Calculated properties

At the PET-OMat-S (machine-learned potential) level, Ti3NbSi2 (Fmm2) shows a volume per atom of 16 Å^3/atom. According to MACE-MPA-0+D3(BJ) (machine-learned potential), CaAu2GeS2Se2 (C2, No. 5) (-1.2% biaxial strain in the (100) plane) has a volume per atom of 24 Å^3/atom. At the DFT-r2SCAN level, MnCd7SeTe7 (Pmm2, No. 25) shows a volume per atom of 34 Å^3/atom. According to DFT-r2SCAN, Hf5Ag3 (P4/mmm, No. 123) has a volume per atom of 20 Å^3/atom. At the DFT-PBEsol level, NaLi3PtO4 (P1, No. 1) shows a volume per atom of 11 Å^3/atom. At the DFT-r2SCAN level, Pt2NiGe3 (R3m, No. 160) shows a volume per atom of 17 Å^3/atom. According to DFT-HSE06, Mo4HfSiN2 (P-6m2) has a volume per atom of 14 Å^3/atom. At the r2SCAN+D3(BJ) level, Cs2CuCl3Br (I4mm, No. 107) shows a volume per atom of 31 Å^3/atom. At the MACE-MPA-0 (machine-learned potential) level, ZrTaCSn (P63mc, No. 186) shows a volume per atom of 17 Å^3/atom. According to DFT (LDA), HgTe (P42/mnm, No. 136) has a volume per atom of 35 Å^3/atom. Experimentally, HgTe (F-43m) has a volume of 33.70 Å³/atom (diffraction). According to DFT-r2SCAN, NbPd2 (Immm, No. 71) (at 6 GPa) has a volume per atom of 15 Å^3/atom. At the DFT (LDA) level, CsTlCu2Br4 (I222) shows a volume per atom of 29 Å^3/atom. According to DFT-r2SCAN, Hf4Ir3RhPt4Zn4 (P-43m, No. 215) has a volume per atom of 16 Å^3/atom. At the DFT-PBEsol level, ordered Ga0.2Al0.8As (I-4m2, No. 119) shows a volume per atom of 23 Å^3/atom. According to DFT-r2SCAN, Fe3Pt4Ga (Pmmm) has a volume per atom of 14 Å^3/atom. At the SevenNet-l3i5 (machine-learned potential) level, Mg2Zr2AgPdIn2 (P-4m2, No. 115) shows a volume per atom of 20 Å^3/atom. At the DFT-PBEsol level, HfCoSi (Pnma, No. 62) (+1.2% biaxial strain in the (001) plane) shows a volume per atom of 14 Å^3/atom. At the PET-OMat-S+D3(BJ) (machine-learned potential) level, K2LiAg3V2O8 (P-4, No. 81) (-2% biaxial strain in the (001) plane) shows a volume per atom of 15 Å^3/atom. According to BEEF-vdW, ordered Li3As0.5P0.5 (P-6m2, No. 187) has a volume per atom of 15 Å^3/atom. According to DFT-HSE06, Ta6CrMo5 (Immm, No. 71) (+3% biaxial strain in the (010) plane) has a volume per atom of 17 Å^3/atom. According to r2SCAN+rVV10, Mo2VPtSe8 (P2/m, No. 10) (at 2 GPa) has a volume per atom of 20 Å^3/atom. At the DFT-HSE06 level, Y3CoTe (P21/m, No. 11) shows a volume per atom of 26 Å^3/atom. According to DFT-r2SCAN, MoP (P-6m2) (+1% biaxial strain in the (11-20) plane) has a volume per atom of 15 Å^3/atom. Experimentally, unstrained MoP (P-6m2) has a volume of 14.35 Å³/atom (diffraction). According to PET-OMat-S (machine-learned potential), Ni3N (P6322) (+0.5% uniaxial strain along [1-100]) has a volume per atom of 10 Å^3/atom.